Calculated properties

hybrid DFT (HSE06) run on ZrGe2 (zirconium digermanide) in Cmcm, #63 finished: volume = 18 Å3/atom [expt.: volume 17.78 Å³/atom (diffraction)]